B3LYP run on Mg3AlGaO6 (Cm) finished: calculated band gap Eg = 5.18 eV
rev-vdW-DF2 run on orthorhombic SnSe (Pnma), 2D sheet, thickness of 3 layers finished: calculated band gap Eg = 0.73 eV; vs measured: SnSe (alpha phase, Pnma): band gap 1.4 eV (few layers, film, 6 layers, 4.2 K, scanning tunneling spectroscopy)
PBE+D3 run on AuCuSb2, (10-10)-oriented slab, approximately 11 Å thick finished: calculated band gap Eg = 0.00 eV
rev-vdW-DF2 run on CrTaSe4 (Pmn21), 2D sheet, thickness of 2 layers finished: calculated band gap Eg = 0.00 eV